Calculated properties

half-Heusler TiPdGe, neutral Ti-on-Ge antisite defect (TiGe), 24 atoms/cell by DFT-PBEsol => computed largest energy gap near the Fermi level 0.322 eV, computed energy of the lowest unoccupied state relative to the highest occupied state 0.322 eV
In$_{4}$AlP$_{4}$Sb (Imm2, orthorhombic), neutral Li interstitial (Li$_\text{i}$), 30 atoms/cell by hybrid DFT (HSE06) => computed largest energy gap near the Fermi level 1.046 eV, computed energy of the lowest unoccupied state relative to the highest occupied state 0.000 eV
RbFeS$_{2}$O$_{8}$ (P$\bar{3}$, trigonal) by HISS (remark: not the ground state) => computed largest energy gap near the Fermi level 4.744 eV, computed energy of the lowest unoccupied state relative to the highest occupied state 4.744 eV, largest on-site spin moment 4.314 μ_B
Al4AsSb3 (P3m1), neutral Sb-on-As antisite, 72-atom cell by MS0 => computed largest energy gap near the Fermi level 0.970 eV, computed energy of the lowest unoccupied state relative to the highest occupied state 0.970 eV
24R-SiC (R3m) by hybrid DFT (HSE06) => computed largest energy gap near the Fermi level 2.614 eV, computed energy of the lowest unoccupied state relative to the highest occupied state 2.614 eV [expt.: band gap 2.73 eV (24R, 8 K, exciton energy gap)]
SrCoO$_{6}$At (P312, trigonal) by DD-RSH-CAM => computed largest energy gap near the Fermi level 3.689 eV, computed energy of the lowest unoccupied state relative to the highest occupied state 3.689 eV
ZnWO4 (P2/c), Si substituting for Zn, 1 in 4 by WC => computed largest energy gap near the Fermi level 2.636 eV, computed energy of the lowest unoccupied state relative to the highest occupied state 0.000 eV
weberite-type MgAg$_{2}$InF$_{7}$, Hg atom occupying an In lattice site (HgIn), 1/4 substitution by DFT (r2SCAN) => computed largest energy gap near the Fermi level 1.753 eV, computed energy of the lowest unoccupied state relative to the highest occupied state 0.000 eV
La$_{2}$YLu$_{3}$O$_{9}$ (P3m1, trigonal), S atom occupying an O lattice site (SO) (site 7 of 9), 11.1% S doping by HSE03 => computed largest energy gap near the Fermi level 3.797 eV, computed energy of the lowest unoccupied state relative to the highest occupied state 3.797 eV
Ba$_{3}$W$_{2}$O$_{9}$ (R$\bar{3}$c, rhombohedral), As atom occupying a W lattice site (AsW), 1/4 substitution by r2SCANh => computed largest energy gap near the Fermi level 3.951 eV, computed energy of the lowest unoccupied state relative to the highest occupied state 0.856 eV, net magnetic moment of the simulation cell (spin only) 1 μ_B, largest on-site spin moment 0.243 μ_B
delafossite CuGaO$_{2}$ (R$\bar{3}$m, rhombohedral), Cr atom occupying a Cu lattice site (CrCu), 14.3% Cr doping by DD-r2SCANH => computed largest energy gap near the Fermi level 1.531 eV, computed energy of the lowest unoccupied state relative to the highest occupied state 1.531 eV, net magnetic moment of the simulation cell (spin only) 5 μ_B, largest on-site spin moment 3.461 μ_B [expt.: undoped CuGaO2 (R-3m): band gap 2.55 eV (powder, optical absorption)]
ilmenite-type NiTiO$_{3}$, Al atom occupying a Ti lattice site (AlTi), 1/8 substitution by sX-LDA (remark: not the ground state) => computed largest energy gap near the Fermi level 4.292 eV, computed energy of the lowest unoccupied state relative to the highest occupied state 0.028 eV, net magnetic moment of the simulation cell (spin only) 15 μ_B, largest on-site spin moment 1.808 μ_B
NbGaF$_{6}$ (P312, trigonal), Ta atom occupying a Nb lattice site (TaNb), 1/6 substitution by HSE12s => computed largest energy gap near the Fermi level 4.959 eV, computed energy of the lowest unoccupied state relative to the highest occupied state 4.959 eV
Ti2Sn3S10 (P-3m1) by HSE06+D3(BJ) => computed largest energy gap near the Fermi level 1.124 eV, computed energy of the lowest unoccupied state relative to the highest occupied state 1.124 eV
orthorhombic KNbO$_{3}$, Ir atom occupying a Nb lattice site (IrNb), 1/6 substitution by hybrid DFT (HSE06) (remark: doubtful) => computed largest energy gap near the Fermi level 1.381 eV
MgCdHg$_{6}$S$_{8}$ (P$\bar{4}$2m, tetragonal) by N12-SX => computed largest energy gap near the Fermi level 1.106 eV, computed energy of the lowest unoccupied state relative to the highest occupied state 1.106 eV
InAl$_{3}$As$_{2}$Sb$_{2}$ (P$\bar{4}$m2, tetragonal), neutral As-on-Al antisite defect (AsAl) (next to 2 As and 2 Sb), 32 atoms/cell by hybrid DFT (HSE06) => computed largest energy gap near the Fermi level 0.296 eV, computed energy of the lowest unoccupied state relative to the highest occupied state 0.296 eV
Fr$_{2}$SiCl$_{6}$ (Fm$\bar{3}$m, cubic), Se atom occupying a Cl lattice site (SeCl), 1/24 substitution by DFT-PBEsol => computed largest energy gap near the Fermi level 2.061 eV
ZnAl$_{6}$SnN$_{8}$ (P$\bar{4}$2m, tetragonal), Ga atom occupying an Al lattice site (GaAl) (site 3 of 3), 1/12 substitution by hybrid DFT (HSE06) => computed largest energy gap near the Fermi level 3.139 eV, computed energy of the lowest unoccupied state relative to the highest occupied state 3.139 eV
Cd$_{5}$S$_{2}$SeTe$_{2}$ (Cm, monoclinic) by DD-RSH-CAM => computed largest energy gap near the Fermi level 1.344 eV, computed energy of the lowest unoccupied state relative to the highest occupied state 1.344 eV
LiNbO3-type ZnGeO$_{3}$ (R3c, rhombohedral), Se atom occupying an O lattice site (SeO), 1/24 substitution by DD-r2SCANH => computed largest energy gap near the Fermi level 3.230 eV, computed energy of the lowest unoccupied state relative to the highest occupied state 3.230 eV
hexagonal ZnSe, Ag atom occupying a Zn lattice site (AgZn), 1/18 substitution by EV93 => computed largest energy gap near the Fermi level 1.809 eV, computed energy of the lowest unoccupied state relative to the highest occupied state 0.000 eV [expt.: undoped ZnSe (wurtzite, P63mc): band gap 2.8 eV]
VNICl3, S substituting for Cl (site 3 of 3) in a sheet, 5.56% S by DFT (r2SCAN) => computed largest energy gap near the Fermi level 0.709 eV, computed energy of the lowest unoccupied state relative to the highest occupied state 0.709 eV
CaMnCl4, Ga substituting for Mn in a sheet, 1 in 6 by hybrid DFT (HSE06) => computed largest energy gap near the Fermi level 2.124 eV, computed energy of the lowest unoccupied state relative to the highest occupied state 1.240 eV, net magnetic moment of the simulation cell (spin only) 26 μ_B, largest on-site spin moment 4.588 μ_B
Cs2SnCl6 (P-3m1) by r2SCAN+D3(BJ) => computed largest energy gap near the Fermi level 3.296 eV, computed energy of the lowest unoccupied state relative to the highest occupied state 3.296 eV [expt.: Cs2SnCl6 (Fm-3m): optical gap 4.89 eV (powder, diffuse reflectance)]
corundum-type In$_{2}$O$_{3}$, Re atom occupying an In lattice site (ReIn), 1/16 substitution by HISS (remark: doubtful: the moment doesn't fit the electron count, so bands are partly filled on this k-mesh) => computed largest energy gap near the Fermi level 1.759 eV, computed energy of the lowest unoccupied state relative to the highest occupied state 0.000 eV, net magnetic moment of the simulation cell (spin only) 3 μ_B, largest on-site spin moment 1.864 μ_B [expt.: undoped In2O3 (corundum (α), R-3c): optical gap 3.7 eV]
zinc-blende MgSe (F$\bar{4}$3m, cubic), Rh atom occupying a Mg lattice site (RhMg), 3.7% Rh doping by MGGAC => computed largest energy gap near the Fermi level 1.627 eV, computed energy of the lowest unoccupied state relative to the highest occupied state 1.627 eV [expt.: undoped MgSe (zincblende, F-43m): band gap 4.0 eV]
In$_{7}$Te$_{10}$ (R32, rhombohedral) by GW (G0W0 from r2SCAN) => computed largest energy gap near the Fermi level 1.948 eV, computed energy of the lowest unoccupied state relative to the highest occupied state 1.948 eV
KCrS$_{2}$ (R3m, rhombohedral) by hybrid DFT (HSE06) => computed largest energy gap near the Fermi level 2.470 eV, computed energy of the lowest unoccupied state relative to the highest occupied state 2.470 eV, largest on-site spin moment 3.037 μ_B [expt.: KCrS2 (R-3m): ordered moment 3.04 μB (for Cr, by neutron scattering)]
MgCdSTe (Pmm2) by DFT (LDA) => computed largest energy gap near the Fermi level 0.994 eV, computed energy of the lowest unoccupied state relative to the highest occupied state 0.994 eV
MgCd$_{3}$S$_{3}$Se (Pm, monoclinic), neutral H interstitial (H$_\text{i}$), 32 atoms/cell by r2SCAN+D3(BJ)-ATM => computed largest energy gap near the Fermi level 1.738 eV, computed energy of the lowest unoccupied state relative to the highest occupied state 0.000 eV
CdGa$_{2}$Se$_{2}$Te$_{2}$ (C2, monoclinic), Sb atom occupying a Te lattice site (SbTe), 1/10 substitution by GW (G0W0 from r2SCAN) => computed largest energy gap near the Fermi level 0.910 eV, computed energy of the lowest unoccupied state relative to the highest occupied state 0.910 eV